DFT results

Compound & Space group & Method & Mean atomic volume [A^3/atom] & lab value \\
\hline
monoclinic Ag3VO4 & - & vdW-DF2 & 16 & volume 14.55 Å³/atom (153 K, diffraction) \\
TlInP2Se6 & P-1, #2 & revTPSS & 28 & volume 26.06 Å³/atom (175 K, diffraction) \\
Ba2SmInTe5 (barium samarium indium telluride) & Cmc2_1, #36 & r²SCAN & 38 & volume 35.76 Å³/atom (153 K, diffraction) \\
LiBa4Ga5Se12 (lithium barium gallium selenide) & P-42_1c, #114 & DFT-LDA & 26 & volume 27.35 Å³/atom (93 K, diffraction) \\